Calculations on brookite titania(010) surface (Pbca, No. 61) (9.2 Å film) with DFT (LDA) yield a calculated band gap of 2.47 eV. In experiments on bulk TiO2 (brookite, Pbca), the band gap is 3.26 eV.

With hybrid DFT (HSE06), we obtain for rock-salt tin monotelluride a calculated band gap of 0.19 eV. Experiment gives it a band gap of 0.18 eV.

With DFT-PBE, we obtain for C54 titanium digermanide(100) surface (6.3 Å film) a calculated band gap of 0.00 eV. Measurements on bulk TiGe2 (Fddd) find a band gap of 0 eV (metallic, no gap).

With DFT-PBEsol, we obtain for the (100) surface of In2Al3P4As (Imm2) (4.0 Å film) a calculated band gap of 2.00 eV.

Calculations on hexagonal zinc(II) sulfide(10-10) surface (13.1 Å film) with DFT (r2SCAN) yield a calculated band gap of 2.79 eV. Measurements on bulk ZnS (2H, P63mc) find a band gap of 3.91 eV (2 K, gap at Gamma).

With LDA (VWN), we obtain for a two-dimensional crystal of 2H-molybdenum(IV) telluride (1 layer) a calculated band gap of 1.13 eV. In experiments on MoTe2 (P63/mmc), the optical gap is 1.1 eV (nanostructure, 1 layer, absorption spectrum).

Calculations on Cd4ZnTe5(100) surface (Imm2, No. 44) (9.2 Å film) with DFT-PBEsol yield a calculated band gap of 1.56 eV. In experiments on Cd0.8Zn0.2Te (alloy, F-43m), the optical gap is 1.57 eV (300 K, transmission cut-on energy, optical transmission).

Calculations on a (001)-cut slab of palladium diarsenide (PdAs2) (about 9 Å thick) with rVV10 yield a calculated band gap of 0.00 eV.